First-principles data

formula, symmetry, case, functional, remark, result, experimental value
Ta2Se5, C2/m, -, r²SCAN+rVV10, -, volume 23.0 Å3/atom, -
Cr₂NiIn, P2₁/m, -, r2SCAN meta-GGA, -, largest local moment 2.72 Bohr magnetons; μ_0M_s 0.00 T; Fermi-level spin polarization magnitude 0.00 %, -
Zn₃AlSb₃, P3, -, r²SCAN+rVV10, -, formation enthalpy -0.05 eV/atom, -
Cu₃PSe₂S₂, Pmn2₁, "light: 638, lifetime: 1, gap: HSE06, bands: semilocal", AMSET (on r²SCAN's bands), -, μe in the photovoltaic cell 188.7 cm2/V·s; μh in the photovoltaic cell 104.8 cm2/V·s, -
SnMo3SiN5, P-31m, -, r²SCAN+rVV10, -, formation enthalpy -0.62 eV/atom, -
KNO₃-IV, -, -, r2SCAN meta-GGA, -, net magnetic moment μ 0.00 Bohr magnetons per atom, -
YIF₈, P2₁, no spin, r²SCAN+rVV10, -, formation enthalpy -2.80 eV/atom, -
Ni₂MnGeO₆, P6₃/mcm, -, r²SCAN+U, -, volume 10.6 Å3/atom, -
BaFe₂O₃(OH)₂·7H₂O, P1̄, -, r²SCAN+U+rVV10, -, net magnetic moment μ 0.00 Bohr magnetons per atom, -
Mn₂SiO₅, I4₁/a, -, r²SCAN+U, -, volume 11.1 Å3/atom, -
ZnNiFeGaO₅, Pm, -, r²SCAN+U, -, volume 10.7 Å3/atom, -
BiGaO₂(CO₃), P1̄, -, r²SCAN+rVV10, -, ρ_calc 6.56 g/cm^3; ΔE vs. competing phases 21 meV atom⁻¹; atomisation energy per atom 5.11 eV/atom, -
W₃O₈, Cmmm, -, r²SCAN+U+rVV10, -, volume 13.4 Å3/atom, -
Ca3ScMoO6, R-3c, -, r2SCAN meta-GGA, -, net magnetic moment μ 0.00 Bohr magnetons per atom, -
TiO2, P3121, -, r2SCAN meta-GGA, -, ρ_calc 2.46 g/cm^3; ΔE vs. competing phases 135 meV atom⁻¹; atomisation energy per atom 6.65 eV/atom, "TiO2 (phase not stated): cohesive energy 6.62 eV per atom; TiO2 (rutile, P42/mnm): density 4260 kg/m³ (298 K)"
Ni₃(PO₄)₂, R3̄m, -, r²SCANh, -, largest local moment 1.71 Bohr magnetons; μ_0M_s 0.00 T; energy by which FM order is favored over the best competing order -6 meV per magnetic atom, -
LiFeSe₂, P3m1, -, r²SCAN+rVV10, -, ρ_calc 4.03 g/cm^3; ΔE vs. competing phases 116 meV atom⁻¹; atomisation energy per atom 3.64 eV/atom, -
PbSn₆GeS₈, R3, "light: lamp, lifetime: 1, gap: HSE06, bands: semilocal", AMSET (on r²SCAN's bands), -, μe in the photovoltaic cell 40.2 cm2/V·s; μh in the photovoltaic cell 53.5 cm2/V·s, -
Al₂SiO₅, Cc, -, r2SCAN meta-GGA, -, volume 8.4 Å3/atom, Al2SiO5 (P-1): volume 9.19 Å³/atom (diffraction)
Fe₄AlGeO₈, R3, -, HSE06 hybrid DFT, -, calculated band gap 1.49 eV, -
RbNdTa₂O₆, P4/mmm, -, r2SCAN meta-GGA, 4f levels left out, calculated band gap 0.00 eV, -
ZrTi2N4, C2/m, -, r2SCAN meta-GGA, -, ρ_calc 4.92 g/cm^3; ΔE vs. competing phases 50 meV atom⁻¹; atomisation energy per atom 6.58 eV/atom, -
VFeSb, F-43m, -, r²SCAN+DMFT at 600 K with a fixed double counting, -, "proportion of states on the magnetic ions at the poorer edge of the DMFT band gap, defined as 0 if the gap is absent or set by a broad band 0.00 %; mean long-time local moment on iron in dynamical mean-field theory 0.00 Bohr magnetons", -
CaCuSn, P63/mmc, -, r2SCAN meta-GGA, -, ρ_calc 5.46 g/cm^3; ΔE vs. competing phases 57 meV atom⁻¹; atomisation energy per atom 3.52 eV/atom; DOS at the Fermi level 0.49 per eV per atom, -